1. ordered Sn<sub>0.5</sub>Si<sub>0.5</sub>C<sub>2</sub> [P3m1]: MACE-MPA-0 (machine-learned potential) (remark: without LO-TO splitting) ω<sub>max</sub>(Γ) 1096 cm⁻¹
2. MgSnZn<sub>2</sub>O<sub>4</sub> [P-42m], at a pressure of 12 GPa: MACE-MPA-0+D3(BJ) (machine-learned potential) (remark: without LO-TO splitting) ω<sub>max</sub>(Γ) 543 cm⁻¹
3. ordered Si<sub>0.5</sub>Ge<sub>0.5</sub> [R-3m]: SevenNet-0 (machine-learned potential) (remark: without LO-TO splitting) ω<sub>max</sub>(Γ) 363 cm⁻¹ [experiment: Si0.5Ge0.5 (diamond-type random alloy, Fd-3m): highest zone-centre phonon 490 cm⁻¹ (film, 300 K, Raman scattering)]
4. Hg<sub>5</sub>ZnS<sub>5</sub>Se [P2]: Stillinger-Weber (force field) (remark: without LO-TO splitting) ω<sub>max</sub>(Γ) 406 cm⁻¹
5. GaAlNP [P3m1]: DFT-LDA (remark: without LO-TO splitting) ω<sub>max</sub>(Γ) 684 cm⁻¹
6. rhombohedral barium titanate: DFT (PBE) (remark: without LO-TO splitting) ω<sub>max</sub>(Γ) 539 cm⁻¹ [experiment: highest zone-centre phonon 522 cm⁻¹ (single crystal, Raman scattering)]
7. ordered GaP<sub>0.5</sub>As<sub>0.5</sub> [P3m1]: DFT (PBEsol) (remark: without LO-TO splitting) ω<sub>max</sub>(Γ) 350 cm⁻¹
8. wurtzite boron phosphide [P6<sub>3</sub>mc], at a pressure of 7.5 GPa: r2SCAN meta-GGA (remark: without LO-TO splitting) ω<sub>max</sub>(Γ) 849 cm⁻¹ [experiment: BP (zinc blende, F-43m) at ambient pressure: highest zone-centre phonon 794 cm⁻¹ (300 K, Raman scattering)]
9. Pb<sub>3</sub>HfTi<sub>2</sub>O<sub>9</sub> [P4/mmm]: PBE+U (remark: without LO-TO splitting) ω<sub>max</sub>(Γ) 714 cm⁻¹
10. ordered In<sub>0.2</sub>Ga<sub>0.8</sub>N [I-4]: DFT (PBEsol) (remark: without LO-TO splitting) ω<sub>max</sub>(Γ) 648 cm⁻¹
11. Fe<sub>2</sub>Co<sub>3</sub>Cu<sub>3</sub> [P4mm]: SevenNet-0 (machine-learned potential) (remark: without LO-TO splitting) ω<sub>max</sub>(Γ) 247 cm⁻¹
12. LaLuO3 [P3m1], -2% biaxial strain in the (0001) plane: DFT (PBEsol) (remark: without LO-TO splitting) ω<sub>max</sub>(Γ) 514 cm⁻¹
13. CoNi2Fe2 [R3m]: EAM (force field) (remark: without LO-TO splitting) ω<sub>max</sub>(Γ) 289 cm⁻¹
14. B2 ScRu [Pm-3m], +1.5% [110] uniaxial strain: SevenNet-l3i5 (machine-learned potential) (remark: without LO-TO splitting) ω<sub>max</sub>(Γ) 185 cm⁻¹
15. macedonite (lead titanate), +0.8% (001) biaxial strain: DFT (PBEsol) (remark: without LO-TO splitting) ω<sub>max</sub>(Γ) 630 cm⁻¹ [experiment: unstrained PbTiO3 (tetragonal, P4mm): highest zone-centre phonon 794 cm⁻¹ (single crystal, A1(LO3) mode, Raman)]
16. ordered W<sub>0.5</sub>Mo<sub>0.5</sub>N [P-6m2], -1% (0001) biaxial strain: DFT (PBE) (remark: without LO-TO splitting) ω<sub>max</sub>(Γ) 494 cm⁻¹
17. Sr<sub>2</sub>HfPbO<sub>6</sub> [Pmm2]: MACE-MPA-0 (machine-learned potential) (remark: without LO-TO splitting) ω<sub>max</sub>(Γ) 695 cm⁻¹
18. TaPtSi [F-43m]: WC (remark: without LO-TO splitting) ω<sub>max</sub>(Γ) 246 cm⁻¹
19. Zn<sub>5</sub>HgSTe<sub>5</sub> [Cm]: Stillinger-Weber (force field) (remark: without LO-TO splitting) ω<sub>max</sub>(Γ) 398 cm⁻¹
20. Fe<sub>3</sub>RuPtNi [P4mm]: SevenNet-l3i5 (machine-learned potential) (remark: not the ground state; without LO-TO splitting) ω<sub>max</sub>(Γ) 375 cm⁻¹
21. Li2Ag [P6/mmm]: r2SCAN meta-GGA (remark: without LO-TO splitting) ω<sub>max</sub>(Γ) 397 cm⁻¹
22. sodium hexafluoroantimonate [Fm-3m], +0.8% [110] uniaxial strain: DFT (PBEsol) (remark: without LO-TO splitting) ω<sub>max</sub>(Γ) 628 cm⁻¹
23. niccolite (nickel arsenide), at a pressure of 7.5 GPa: DFT (PBEsol) (remark: without LO-TO splitting) ω<sub>max</sub>(Γ) 324 cm⁻¹
24. ordered In<sub>0.5</sub>Ga<sub>0.5</sub>Sb [P3m1], -2% (0001) biaxial strain: DFT (PBE) (remark: without LO-TO splitting) ω<sub>max</sub>(Γ) 200 cm⁻¹